Computed values

PbSiCSn (space group P3m1) was studied in LAK (remark: doubtful: it includes the strain energy of another functional's geometry), where its E_f equals 0.75 eV atom⁻¹.

Within DFT-PBEsol, Ti4MoV3C4 (space group R3m) (remark: without LO-TO splitting) is found to have a highest phonon wavenumber at q = 0 (without LO–TO splitting) of 742 1/cm.

Within DFT-PBEsol, Bi3AuCo (space group P21/m) (under biaxial strain of +2% in the (001) plane) (remark: without LO-TO splitting) is found to have a highest phonon wavenumber at q = 0 (without LO–TO splitting) of 226 1/cm.

SnMgTeO6 (space group P312) was studied in MACE-MPA-0 (machine-learned potential), where its isotropic shear modulus μ (Hill approximation) equals 54.41 GPa, its Hill Young's modulus EH equals 140.6 GPa, its stiffness matrix element C11 equals 243.6 GPa, its stiffness matrix element C12 equals 108.7 GPa, its stiffness matrix element C13 equals 56.22 GPa and its stiffness matrix element C33 equals 143.3 GPa.

Within DFT-PBEsol, PdTa2 (space group I4/mcm) (remark: without LO-TO splitting) is found to have a highest phonon wavenumber at q = 0 (without LO–TO splitting) of 338 1/cm.

Ga2AlSbO7 (space group Cm) was studied in SevenNet-0 (machine-learned potential), where its E_f equals -1.83 eV atom⁻¹.

fluorite-type LaH2 (space group Fm-3m) was studied in DFT (r2SCAN), where its V/N equals 15.2 Å³ per atom. As measured, LaH2 (Fm-3m) has a volume of 15.09 Å³/atom (diffraction).

Al2SiS (space group I-42d) was studied in PET-OMAD-S (machine-learned potential), where its isotropic shear modulus μ (Hill approximation) equals 32.16 GPa, its Hill Young's modulus EH equals 82.97 GPa, its stiffness matrix element C11 equals 92.54 GPa, its stiffness matrix element C12 equals 54.90 GPa, its stiffness matrix element C13 equals 49.43 GPa and its stiffness matrix element C33 equals 100.2 GPa.

Zn2Be2MgS5 (space group R3m) was studied in DFT (r2SCAN) (remark: without LO-TO splitting), where its highest phonon wavenumber at q = 0 (without LO–TO splitting) equals 615 1/cm.

Within DFT-PBEsol, ordered Sn0.5Ge0.5C (space group Cmmm) is found to have an ε(0) of 12.1.

Within DFT (r2SCAN), Ru4ZrMg (space group F-43m) (under biaxial strain of +1% in the (001) plane) is found to have a frequency of the lowest Γ-point optical mode (negative values denote imaginary frequencies) of 48.59 1/cm.

Within MS-B86bl, Cu3Cd (space group Pm-3m) (remark: doubtful) is found to have an average Fermi velocity of 11.15 10⁵ m/s.

ordered Mg0.6Hg0.4Se0.6Te0.4 (space group Cm) was studied in PET-OMat-S (machine-learned potential), where its bulk modulus B equals 39 GPa.

Within DFT-PBEsol, AlPdSrBa (space group R3m) is found to have an average DOS within approximately ±0.2 eV of the Fermi level of 0.945 states/eV per atom, an average Fermi velocity of 3.206 10⁵ m/s, an isotropic shear modulus μ (Hill approximation) of 4.08 GPa, a Hill Young's modulus EH of 11.48 GPa, a stiffness matrix element C11 of 35.97 GPa and a stiffness matrix element C12 of 31.41 GPa.

Au3CuAg4Sb4 (space group I-42m) was studied in DFT (r2SCAN) (remark: without LO-TO splitting), where its highest phonon wavenumber at q = 0 (without LO–TO splitting) equals 155 1/cm.

AlTaB (space group Cmcm) was studied in CHGNet 0.3.0 (machine-learned potential), where its V/N equals 12.7 Å³ per atom.

Within DFT-PBEsol, BaCaBeN2 (space group Cmcm) is found to have an E_f of -0.82 eV atom⁻¹.

Within hybrid DFT (HSE06), Mg6Pd2Al (space group P-3m1) is found to have an E_f of -0.37 eV atom⁻¹.

Within GW (G0W0 from r2SCAN), AlB4N5 (space group I-4m2) (-1% uniaxial strain along [110]) is found to have a computed min. direct gap of 5.356 eV.

Within MACE-MPA-0 (machine-learned potential), CdBeO2 (space group I-42d) ([100] axis strained uniaxially by +1%) is found to have a total energy per atom referenced to zero strain of 0.432 meV per atom and a uniaxial tensile stress (negative in compression) of 1.292 GPa.

Within PET-OMat-S (machine-learned potential), GaAlBaSiSe6 (space group P1) is found to have an E_f of -0.95 eV atom⁻¹.

Pb4MgSe4Te (space group Imm2) (on the lattice of Hg4MgSe4Te) was studied in DFT-PBEsol (remark: without LO-TO splitting), where its highest phonon wavenumber at q = 0 (without LO–TO splitting) equals 438 1/cm.

Within mTASK, AgRbF2 (space group R-3m) is found to have a computed min. direct gap of 5.451 eV.

Lu2O2Te (space group P-3m1) (under biaxial strain of +1% in the (10-10) plane, other dimensions fixed) was studied in DFT-PBEsol, where its frequency of the lowest Γ-point optical mode (negative values denote imaginary frequencies) equals 95.62 1/cm.